Computed values

| compound | space group | case | measured | theory | remark | result |
|---|---|---|---|---|---|---|
| rhombohedral lithium gallium sulfide LiGaS2 | R3m, #160 | neutral lithium vacancy, 28-atom cell | - | DFT-PBE | - | total magnetization of the cell 1 μ_B; largest local spin magnetic moment μ_spin 0.140 μ_B |
| HfSnO4 | Cmmm | (010) surface, 6.8 Å film | - | DFT-PBE | - | VBM depth below vacuum 7.8 eV |
| FePtNi2 | Pmmm | (110) surface, 8.3 Å film | - | vdW-DF-cx | - | work function 5.0 eV |
| orthorhombic chromium tantalum oxide CrTaO4 | Cmmm, #65 | under -3% of biaxial strain in the (001) plane ({001} on the underlying tetragonal axes) | - | DFT-PBEsol | - | computed electronic gap between occupied and empty levels 0.000 eV |
| trigonal scandium gallium nitride ScGaN2(11-20) surface | P3m1, #156 | 5.0 Å film | - | DFT-PBEsol | - | average nearest-neighbor distance ⟨d_NN⟩ 1.930 angstrom; height difference between the highest and lowest nuclei in the film 3.471 angstrom; shortest interatomic distance d_min 1.857 angstrom |
| Ge2Sb2Te5 | Cm | neutral Ge interstitial, 36-atom cell, from the pure elements | - | DFT-PBE | doubtful | defect formation enthalpy ΔH_f 0.0 eV |
| WMo3 | Cmmm | (010) surface, 4.4 Å film | - | DFT (LDA) | doubtful: it includes the strain energy of another functional's geometry | specific surface energy 3.2 J/m² |
| ZrS2 | P21/c | (010) surface, 6.3 Å film | ZrS2 (P-3m1): band gap 1.68 eV (n-type) | PBE0@PBE | - | computed band gap E_g 2.5 eV |
| orthorhombic GeSi4C | Imm2, #44 | neutral silicon vacancy (site 1 of 4), 30-atom cell | - | DFT-PBEsol | - | mean outward displacement of first-shell atoms from the defect site -0.432 angstrom; largest displacement magnitude among host-lattice atoms 0.546 angstrom |
| rhombohedral intermetallic TaNbFe4Al2(11-20) surface | R-3m, #166 | 4.2 Å film | - | DFT-PBE | doubtful | average nearest-neighbor distance ⟨d_NN⟩ 2.409 angstrom; height difference between the highest and lowest nuclei in the film 2.283 angstrom; shortest interatomic distance d_min 2.371 angstrom |
| GaSe | - | sheet | - | HSE06@PBE | - | E_vac − E_CBM 3.3 eV |
| GaAlO3 | - | (0001) film, about 9 Å thick | - | DFT-PBE | - | VBM depth below vacuum 6.5 eV |
| tetragonal BiOBr | P4/nmm, #129 | two-dimensional (2D) nanosheet, 3 layers | bulk BiOBr (P4/nmm): smallest direct gap 3.0 eV (293 K, optical absorption) | HSE06@PBE | - | computed smallest valence-to-conduction band gap at the same k-point 3.458 eV |
| orthorhombic tantalum niobium phosphide TaNbP2(010) surface | Pmm2, #25 | 11.6 Å film | - | DFT-r2SCAN | - | average nearest-neighbor distance ⟨d_NN⟩ 2.477 angstrom; height difference between the highest and lowest nuclei in the film 10.07 angstrom; shortest interatomic distance d_min 2.374 angstrom |
| SnSi5C6 | P3m1 | neutral C-on-Si antisite (site 1 of 5), 36-atom cell | - | B3LYP | - | computed widest gap in the density of states around E_F 2.164 eV; computed electronic gap between occupied and empty levels 2.164 eV |
| triclinic AlInPO5 | P1, #1 | - | - | DFT-PBEsol | - | mixing energy relative to In2PO5 and Al2PO5 in the P-1 structure -24.08 meV per atom |
| trigonal Ge3Si(11-20) surface | P3m1, #156 | 6.0 Å film, hydrogen-capped | - | DFT-HSE06 | - | E_vac − E_CBM 2.9 eV |
| trigonal Pt4SSe6Te | P3m1, #156 | substitutional chlorine on the selenium site (site 3 of 6), 1 in 24 | - | optB88-vdW | - | N(E) within ~0.4 eV of E_F 0.294 states/eV per atom |
| tetragonal aluminum indium nitride AlInN2 | P-4m2, #115 | - | - | AM05 | - | atomic volume 13 Å³ per atom |
| monoclinic NbW2CN2(100) surface | C2, #5 | 12.1 Å film | - | PET-OMAD-S (machine-learned potential) | - | specific surface energy 3.1 J/m² |
| cassiterite (SnO2) | - | (100)-oriented surface, 7.2 Å film | SnO2 (rutile, P42/mnm): ionisation energy 8.5 eV | DFT-HSE06 | - | VBM depth below vacuum 9.1 eV |
| monoclinic Pd3Pt2NiSi2Ge | Pm, #6 | - | - | WC | doubtful: it includes the strain energy of another functional's geometry | enthalpy of formation -0.6 eV atom⁻¹ |
| tetragonal cadmium indium selenide CdIn2Se4 | P-42m, #111 | neutral indium vacancy, 28-atom cell, from the pure elements | - | MACE-MPA-0 (machine-learned potential) | - | defect formation enthalpy ΔH_f 2.7 eV |
| orthorhombic intermetallic Mo2WSn6 | C222, #21 | - | - | DFT (LDA) | - | density ρ 10.72 g cm⁻³; average nearest-neighbor distance ⟨d_NN⟩ 2.859 angstrom; unit-cell parameter a 5.142 angstrom; b lattice parameter 8.903 angstrom; cell parameter along the c axis 7.360 angstrom; mean Mo–neighbor distance (10 nearest neighbors) 2.925 angstrom |